DFT results

| formula | symmetry | system | method | remark | result | observed |
|---|---|---|---|---|---|---|
| TaAs2PO10 | Fmmm | at 8 GPa | r²SCAN | - | calculated lowest direct bandgap 1.900 eV | - |
| HfZrTa₂N₄ | R3m, no. 160 | - | GGA-PBEsol | - | V/N 11 Å3/atom | - |
| YRuH₆ | C2/m, no. 12 | - | r²SCAN | - | average of the 6 shortest interatomic distances from the Ru site 1.670 Å | - |
| MnOBr | Pmmn, no. 59 | - | HSE06 | - | net magnetization 1.3 μB/atom | - |
| BeMg₂SeTe₂ | Imm2, no. 44 | +2.4% equibiaxial strain in (010), other strain components zero | r²SCAN | - | calculated band gap 2.3 eV | - |
| As2S2Te | R3m | - | r2SCAN+D3(BJ) | - | ΔEf -0.1 eV atom⁻¹ | - |
| InBPSb | P3m1 | -3.6% uniaxial strain along [1-100] | GGA-PBEsol | - | V/N 21 Å3/atom | - |
| L12 Ni₃Si | - | ε_biax = +1% in the (110) plane | r²SCAN | - | DOS within ~0.2 eV of EF 0.558 states/eV per atom; average electron speed at the Fermi level 1.555 10⁵ m/s; energy difference ΔE with respect to the unstrained lattice 2.944 meV per atom; ⟨σ∥⟩ (tension positive) 4.465 GPa | - |
| B6As5Sb | Pm | - | GGA-PBEsol | without LO-TO splitting | ω_max(Γ) 724 cm^-1 | - |
| InTe | Fm-3m | - | LDA | - | V/N 28 Å3/atom | volume 29.22 Å³/atom (diffraction) |
| C₆H₈Cl₂N₂Ni | P2/c, no. 13 | - | SOGGA | - | electron band mass 2.13 m₀ | - |
| Sc4NO3 | Pm-3m | - | r²SCAN | - | V/N 11 Å3/atom | - |
| Mg₂Ni | Fm3̄m, no. 225 | - | r²SCAN | - | volumetric mass density 3.168 g/cc; average nearest-neighbor distance ⟨dNN⟩ 2.633 Å; a 6.082 Å; minimum Ni–neighbor distance d_min 2.633 Å | Mg2Ni (Mg2Ni type, P6222): density 3.46 g/cm³ |
| TiMo4Cu | F-43m | - | MACE-MPA-0 (machine-learned potential) | - | speed of sound (longitudinal, polycrystalline) 5.228 km/s; transverse sound velocity vt of the polycrystalline aggregate 2.639 km/s; Debye characteristic temperature from elastic data 349.4 K | - |
| BaSrZr₂O₆ | Imm2, no. 44 | [100] axis strained uniaxially by +2% | r²SCAN | - | electron band mass 0.70 m₀ | - |
| Ta₇W₅ | Cmmm, no. 65 | - | GGA-PBEsol | - | DOS within ~0.4 eV of EF 0.822 states/eV per atom | - |
| RuCu₃Ga₅ | I4̄m2, no. 119 | - | LDA | - | DOS within ~0.2 eV of EF 0.428 states/eV per atom | - |
| AlW₅ | C2/m, no. 12 | - | r²SCAN | - | V/N 16 Å3/atom | - |
| Mo3S4 | R-3 | +4.5% shear strain between [11-20] and [0001] | MACE-MPA-0 (machine-learned potential) | - | energy difference ΔE with respect to the unstrained lattice 2.573 meV per atom; τ_shear 0.993 GPa | - |
| Li₂Al₂SeS₃ | Amm2, no. 38 | P1-ordered, unlike-pair fraction 50% | GGA-PBEsol | doubtful: it relaxed to a cell whose proportions differ from the given one's by over 8% | electron band mass 0.29 m₀ | - |
| BaAu₂AlGa | Pmm2, no. 25 | - | vdW-DF2 | - | DOS within ~0.2 eV of EF 0.602 states/eV per atom | - |
| CsSnBr3 | P4/mbm | -1.5% biaxial strain in the (001) plane | M06-2X | - | calculated lowest direct bandgap 3.448 eV | - |
| Li₄UO₅ | I4/m, no. 87 | ε_biax = +1.5% in the (001) plane | N12 | without LO-TO splitting | ω_max(Γ) 707 cm^-1 | - |
| HgGaAlSe₃Te | P1, no. 1 | - | r²SCAN | - | incompressibility 36 GPa | - |
| In3AsSb2 | P-3m1 | P-3m1 order with 33% unlike pairs | GGA-PBEsol | - | DOS within ~0.4 eV of EF 0.526 states/eV per atom | - |
| MnFe₄Co₃ | Pmm2, no. 25 | - | MEAM (force field) | - | G_VRH 69.07 GPa; VRH Young's modulus 186.1 GPa; Poisson's ratio (Voigt–Reuss–Hill average) 0.347; speed of sound (longitudinal, polycrystalline) 6.026 km/s; transverse sound velocity vt of the polycrystalline aggregate 2.916 km/s; Debye characteristic temperature from elastic data 430.6 K | - |
| KOsOCl4 | C2/m | - | LDA | - | DOS within ~0.2 eV of EF 0.926 states/eV per atom; maximum site-projected spin moment 0.001 μ_B | - |
| La3NbO7 | Pnma | - | HSE06 | - | calculated band gap 4.5 eV | La3NbO7 (phase not stated): band gap 3.9 eV (powder) |
| NbPdAg | I4mm | - | GGA-PBEsol | doubtful: the cell is unstable against strain in DFT | C11 180.3 GPa; C12 229.3 GPa; C13 148.6 GPa; C33 283.3 GPa; C44 88.01 GPa | - |
| V₂Ni₁₂Si₇ | P3̄, no. 147 | - | MACE-MPA-0 (machine-learned potential) | without LO-TO splitting | ω_max(Γ) 401 cm^-1 | - |
| TaAs₂ | C2/m, no. 12 | ε_biax = -1% in the (001) plane | MS-B86bl | - | energy difference ΔE with respect to the unstrained lattice 3.664 meV per atom; ⟨σ∥⟩ (tension positive) -3.265 GPa | - |
| Ta₅WMo₆ | Immm, no. 71 | - | GGA-PBEsol | - | V/N 16 Å3/atom | - |